Computed values

We ran DFT (r2SCAN) on NbO(PO4) (Pca21) and found that its average volume per atom is 14 Å³ per atom. Experimentally, NbO(PO4) (P4/n) has a volume of 11.97 Å³/atom (298 K, diffraction).